Calculated properties

1. Zr2Rh4FeNi [Cmmm]: r²SCAN average volume per atom 15 Å3/atom
2. La326 [I4/mmm], +1.2% equibiaxial strain in (001): SevenNet-0 (machine-learned potential) average volume per atom 14 Å3/atom [experiment: unstrained La3Ni2O6 (I4/mmm): volume 13.83 Å³/atom (298 K, diffraction)]
3. PbCuHf [P6$_3$/mmc]: r²SCAN+rVV10 average volume per atom 19 Å3/atom
4. FeGaAl [I4mm], at 6 GPa: GGA-PBEsol average volume per atom 12 Å3/atom
5. Ag3AuSb4Te4 [P1], P1 order: PET-OMat-S (machine-learned potential) average volume per atom 29 Å3/atom
6. KLuS2 [P63/mmc]: r²SCAN average volume per atom 25 Å3/atom [experiment: KLuS2 (R-3m): volume 24.61 Å³/atom (301 K, diffraction)]
7. cubic perovskite barium bismuthate: TM average volume per atom 17 Å3/atom [experiment: BaBiO3 (C2/m): volume 16.35 Å³/atom (diffraction)]
8. PtCo$_8$Nb$_3$ [P3m1], 6 GPa: GGA-PBEsol average volume per atom 12 Å3/atom
9. KRbC$_2$O$_2$ [Cmcm], uniaxial strain ε = -3% along [010]: CHGNet 0.3.0 (machine-learned potential) average volume per atom 17 Å3/atom
10. NbZr$_2$Hf$_3$N$_6$ [P3m1]: PET-OMAD-S (machine-learned potential) average volume per atom 11 Å3/atom
11. Ir$_3$Ca$_5$S$_{12}$ [P-62m], uniaxial strain ε = +1.6% along [1-100]: r²SCAN average volume per atom 20 Å3/atom
12. Ag$_3$P$_{11}$ [Cm], 3 GPa: revTPSS average volume per atom 19 Å3/atom [experiment: Ag3P11 (Cm) at ambient pressure: volume 20.31 Å³/atom (diffraction)]
13. SrO [P63/mmc], -1% biaxial strain in the (11-20) plane: PET-OMat-S+D3(BJ) (machine-learned potential) average volume per atom 17 Å3/atom [experiment: unstrained SrO (Fm-3m): volume 14.99 Å³/atom (diffraction)]
14. Hg$_2$BeTe$_3$ [Cmc2$_1$]: GGA-PBEsol average volume per atom 30 Å3/atom
15. palladium monosilicide [F-43m]: PET-OMat-S (machine-learned potential) average volume per atom 20 Å3/atom [experiment: PdSi (Pnma): volume 14.65 Å³/atom (diffraction)]
16. Sn$_3$Ag$_2$Sr [P6/mmm]: PBEsol+D3(BJ) average volume per atom 24 Å3/atom